Calculated properties

crystal	space group	case	functional	result	lab value
GaIn₃LiP₃TeS	Imm2, #44	-	r²SCAN+rVV10	density 4.49 g cm⁻³; formation energy ΔEcp relative to the most competing phases 37 meV/atom; cohesive energy (E_coh) 3.46 eV atom⁻¹	-
NdN	P63mc	-	LDA	B0 123 GPa	NdN (Fm-3m): bulk modulus 146 GPa (high-pressure powder X-ray diffraction)
In4Se3S2	C2/m	(20-1) surface	r²SCAN+rVV10	surface energy per unit area 0.4 J/m²	-
Be₂NiCo	Fm3̄m, #225	-	PBEsol	resistivity of a square wire of width 8 nm at 300 K 14.2 μΩ cm	-
WSc₂B₆	P6/mmm, #191	(303̄2) face	r2SCAN	E_vac − EF 4.1 eV	-
Ga₇Fe₁₆Sc₆	Fm3̄m, #225	-	a learned potential, quasi-harmonic to first order, on a structure that the potential relaxed and DFT didn't	linear thermal expansion coefficient αc at 300 K calculated with a machine learning interatomic potential 10.7 ×10⁻⁶ K⁻¹	-
Al₃CuSiAs₄Te	P1, #1	(11̄0) face	r2SCAN	surface energy per unit area 0.8 J/m²	-
CoO(OH) (cobalt oxide hydroxide)	Pnma, #62	-	r²SCAN+U	harmonic volumetric phonon heat capacity ρc_v at 298 K calculated with r²SCAN+U 3.00 MJ/(m³·K)	-